Formula	Symmetry	Case	measured	Functional	Remark	Result
KBiS2	R-3m	-	volume 27.18 Å³/atom (293 K, diffraction)	HSEsol	-	volume per atom 26.3 Å³ per atom
strontium hydroxyfluoride (Sr(OH)F)	Cm	-	-	r2SCAN+rVV10	-	energy relative to competing phases 38 meV per atom
NaGaC	P4/nmm	-	-	r2SCAN meta-GGA	-	volume per atom 13.7 Å³ per atom
Ge2As2Se5	P-3m1	-	-	HSE06 hybrid DFT	-	calculated Eg (direct) 0.74 eV
PtNiCa	Imma	-	-	r2SCAN meta-GGA	-	volume per atom 16.8 Å³ per atom
ThCu2O4	I41/a	-	-	r2SCAN meta-GGA	-	net magnetic moment μ 0.00 μB/atom
Al3Ru2Re3V2	P4/mmm	-	-	r2SCAN meta-GGA	-	volume per atom 13.7 Å³ per atom
RbVCl3	P63/mmc	element: V	-	r2SCAN+U+V	-	average Hubbard interaction ⟨U⟩ by the linear-response (LR) method at the r2SCAN level 4.66 eV; average metal–ligand intersite Hubbard V from linear response (r2SCAN) 0.11 eV
BHS	I-4	-	-	r2SCAN meta-GGA	-	crystallographic density Dx 2.20 g/cm3; atomization energy per atom 4.13 eV per atom
manganese chromate (MnCrO4)	P1	-	Mn0.5Cr0.5O2 (alloy, orthorhombically distorted rutile, CaCl2 type, Pnnm): saturation moment per atom 0.107 μB	r2SCAN+U	the magnetic order is undecided	largest local moment 2.77 Bohr magnetons; magnetic polarization J 1.01 T; energetic preference for ferromagnetism over the lowest-lying alternative ordering 1 meV per magnetic atom
Pt2NdLi4	P42/mnm	-	-	DFT (PBEsol)	-	crystallographic density Dx 7.89 g/cm3; total DOS at the Fermi energy 0.29 per eV per atom
InKAt4	Pnna	-	-	r2SCAN meta-GGA	-	formation energy from the elements -0.83 eV per atom
cesium oxide (Cs2O)	Pbcn	-	Cs2O (R-3m): cohesive energy 2.58 eV per atom (heats of formation); Cs2O (anti-CdCl2 type, R-3m): density 4.71 g/cm³ (powder, calculated from measured lattice constants, X-ray density)	r2SCAN+rVV10	-	crystallographic density Dx 5.12 g/cm3; energy relative to competing phases 52 meV per atom; atomization energy per atom 2.61 eV per atom
sodium orthoantimonate (Na3SbO4)	P2/c	-	volume 12.21 Å³/atom (diffraction)	DFT (PBE)	-	volume per atom 12.8 Å³ per atom
Cr(SeO3)2	P21/c	transition: Curie	-	r2SCAN linear response, mean field	-	mean-field Curie temperature from linear-response theory 130 K
Mg3LaAs3	R-3	-	-	HSE06 hybrid DFT	-	calculated Eg (direct) 2.13 eV
ReMgLa2O6	P21/c	-	-	r2SCAN meta-GGA	-	formation energy from the elements -2.99 eV per atom
ScRbSiO4	I-4	-	-	DD-r2SCANH with spin-orbit coupling	-	calculated Eg 8.07 eV
YCrO4	I41/a	-	YCrO4 (I41/amd): volume 13.17 Å³/atom (diffraction)	r2SCAN meta-GGA	-	volume per atom 11.7 Å³ per atom
CeIrGe2	Cmcm	-	-	r2SCAN meta-GGA	-	volume per atom 20.3 Å³ per atom
Nb3KTe6	P-62m	-	-	r2SCAN+rVV10	-	K0 25 GPa
Gd4C2Cl5	Immm	-	-	r2SCAN+rVV10	-	volume per atom 21.4 Å³ per atom
Cr2KF6	F222	-	-	r2SCAN+U	-	formation energy from the elements -2.90 eV per atom
LiBaAs	P-6m2	-	-	HSEsol	-	calculated Eg (direct) 1.13 eV; crystallographic density Dx 4.62 g/cm3; energy relative to competing phases 44 meV per atom